DFT results

When the (100) facet of SnSiO4 (space group No. 113) (8.9 Å thick) is calculated with r2SCAN+D3(BJ)-ATM, the calculated minimum vertical band gap is 2.568 eV.

We ran PBE0@PBE on a free-standing 2D crystal of 2H ε-GaSe (3-layer stack) and found that its calculated minimum vertical band gap is 2.589 eV. In experiments on bulk GaSe (ε, P-6m2), the smallest direct gap is 2.13 eV (single crystal, 4.2 K, magneto-optical absorption).

We ran PBE0@PBE on the (110) facet of zinc-blende InP (space group No. 216) (12.4 Å thick) and found that its calculated minimum vertical band gap is 2.493 eV. In experiments on bulk InP (zinc blende, F-43m), the band gap is 1.34 eV (300 K).

We ran r2SCAN+D4 on a free-standing 2D crystal of Sb2S3 (space group No. 166) (2-layer stack) and found that its calculated minimum vertical band gap is 0.648 eV. In experiments on bulk Sb2S3 (Pnma), the smallest direct gap is 1.72 eV (single crystal, direct, optical absorption).

We ran hybrid DFT (HSE06) on 3C-AlN and found that its calculated minimum vertical band gap is 5.563 eV. As measured, AlN (F-43m) has a smallest direct gap of 5.93 eV (film, spectroscopic ellipsometry).

When a free-standing 2D crystal of cadmium zinc chloride (Cd2ZnCl6) (space group No. 12) (1-layer) is calculated with HSE06@PBE, the calculated minimum vertical band gap is 5.373 eV.

When the (010) facet of beta-TaNO (10.1 Å thick) is calculated with HSE06@PBE, the calculated minimum vertical band gap is 1.748 eV. In experiments on bulk TaNO (P21/c), the smallest direct gap is 2.67 eV (powder, optical).

We ran r2SCAN+D3(BJ) on the (10-10) facet of wurtzite AlAs (7.0 Å thick) and found that its calculated minimum vertical band gap is 2.093 eV. In the lab, bulk AlAs (zincblende, F-43m) shows a smallest direct gap of 3.14 eV (300 K, transmission).

We ran HSE06@PBE on the (11-20) facet of magnesium cadmium selenide (MgCdSe2) (space group No. 160) (6.5 Å thick) and found that its calculated minimum vertical band gap is 2.842 eV.

When tin oxide (SnO) (space group No. 31) is calculated with r2SCAN+rVV10, the calculated minimum vertical band gap is 2.138 eV. As measured, SnO (P4/nmm) has a smallest direct gap of 2.27 eV.

We ran HSEsol on the (110) facet of chalcopyrite CuInSe2 (6.2 Å thick) and found that its calculated minimum vertical band gap is 1.831 eV. Experimentally, bulk CuInSe2 (chalcopyrite, I-42d) has a band gap of 1.02 eV (approximate).

We ran DFT (PBE) on a (110)-cut slab of silver gallium sulfide (AgGaS2) (thickness ≈ 8 Å, indices referred to the ordered cell, Te substituted for the outermost S) and found that its calculated minimum vertical band gap is 1.668 eV.